Calculated properties

## LiNiFe3O6 (C2, No. 5)
r²SCAN+U results
density: 4.96 g/cm³
energy above competing phases: 103 meV/atom

## KBe(BH4)H2 (P21, No. 4)
GGA-PBE results
formation energy: -0.23 eV/atom

## Cs3Co3FeO8 (P-4)
r²SCAN+U results
volume: 19.0 Å³/atom

## MgCd2S3 (P-3m1)
r²SCAN+rVV10 results
shear modulus: 44.3 GPa
Young's modulus: 113 GPa

## Heusler Fe2MnAl (Fm-3m, No. 225)
GGA-PBE results
net magnetic moment: 0.00 μB/atom
experimental value: saturation moment per atom = 0.395 μB (L2_1)

## LaCrO3 (lanthanum chromium oxide) (Im-3, No. 204)
r²SCAN+U results
largest atomic moment: 2.34 μB
magnetisation: 0.00 T
lead of parallel spins over the best other order: -88 meV per magnetic atom
experimental value: LaCrO3 (orthorhombic perovskite, Pnma): ordered moment = 2.5 μB (for Cr, neutron diffraction)

## CsRbAu2O2 (Fmm2, No. 42)
HSE results
calculated least direct gap: 2.66 eV

## CaCO3 (calcium carbonate) (P21/c, No. 14)
r²SCAN results
volume: 12.0 Å³/atom
experimental value: CaCO3 (R-3c): volume = 12.27 Å³/atom (diffraction)